Li4AgCl5(100) in I4/mmm, 3.7 Å thick / PBEsol / E_vac − E_CBM 2.7 eV
FeCoNi2 in Pmmm / PW91 (remark: doubtful: it includes the strain energy of another functional's geometry) / formation energy per atom 0.0 eV per atom
CaF2-type NiSi2(110), 11.5 Å thick / PBE / vacuum work function 4.6 eV [measured: NiSi2 (Fm-3m): work function = 5.03 eV]
ilmenite MgSnO3(0001), 9.4 Å thick / PBEsol / E_vac − E_CBM 3.1 eV
BeNi3Al2(010) in Cmmm, 12.0 Å thick / MACE-MPA-0 (machine-learned potential) / specific surface energy 1.5 J m⁻²
Ca2Mg2HfScGe4 in Amm2 / PBEsol / cell volume per atom 21 Å3/atom
TaMoSe4 in Cm, V_Se^{0} (site 1 of 4), 36 atoms per supercell / r2SCAN+rVV10 / mean outward NN displacement Δr around the defect 0.199 angstrom / largest displacement magnitude among host-lattice atoms 0.434 angstrom
Ge2SSe in Pmc2_1, isolated sheet, thickness 1 layer / LAK / ionization energy 4.9 eV [measured: Ge2SSe (alloy, Pnma): ionisation energy = 5.6 eV (XPS)]
AlFe2Si(110) in Fm-3m, 3.9 Å thick / PBEsol (remark: doubtful) / specific surface energy 2.6 J m⁻²
TlSbPBr in R3m, (11-20) surface, 7.9 Å film / PBEsol / E_vac − E_CBM 3.2 eV
Cs4MnCoS4 in I222 / PBE / B0 23 GPa
BaSiN2 in Cmce / PBEsol / calculated lowest direct bandgap 3.053 eV [measured: band gap = 4.1 eV (powder, diffuse reflectance)]
CsMn2P2 in I4/mmm, V_Mn^{0}, 25-atom cell, μi = μi(pure element) / PET-OMat-S (machine-learned potential) / E_form 1.6 eV
CaGaGeH in P3m1, neutral H interstitial, 36-atom cell, from the pure elements / PBE / E_form 1.1 eV
InYAl2N4 in P-42m, C_N, doped with 25% carbon / PBE / total magnetic moment per cell 1 Bohr magnetons / maximum spin magnetic moment on a single atom 0.451 Bohr magnetons
ZnBi2O6 in Pmn2_1 / HSE03 / calculated VBM–CBM gap 0.7 eV [measured: ZnBi2O6 (P42/mnm): band gap = 1.8 eV (approximate, n-type conducting)]
WMoTe4, isolated sheet / PBE / vacuum work function 4.4 eV
BiSbSeTe2 in R3m, isolated sheet, 2 monolayers / PBE+D3(BJ) / ⟨dNN⟩ 3.013 angstrom / geometric thickness (center to center of the outermost atoms) 17.06 angstrom / mean spacing of neighbouring layers 9.905 angstrom
MgZnO2(11-20) in P3m1, 9.8 Å thick / HSE06@PBE / E_vac − E_CBM 3.3 eV
Zn2SSe in P3m1, As_S, biaxial ε∥ = +1% on (0001), doping level 1/9 / PBEsol+D3 (remark: doubtful) / total magnetic moment per cell 0.228 Bohr magnetons / maximum spin magnetic moment on a single atom 0.071 Bohr magnetons
In2GaPAs2(010) in Cm, 6.2 Å thick / revTPSS / ionization energy 5.0 eV
CdZnSeTe in R3m, In_Cd, on 1 of 7 sublattice sites / SevenNet-0 (machine-learned potential) / substitution energy 0.1 eV
MoCr2Ge6 in C222 / SevenNet-0 (machine-learned potential) / formation energy per atom -0.1 eV per atom
BaPb3(0001) in R-3m, 22.6 Å thick / r2SCAN (remark: doubtful: it includes the strain energy of another functional's geometry) / specific surface energy 0.4 J m⁻²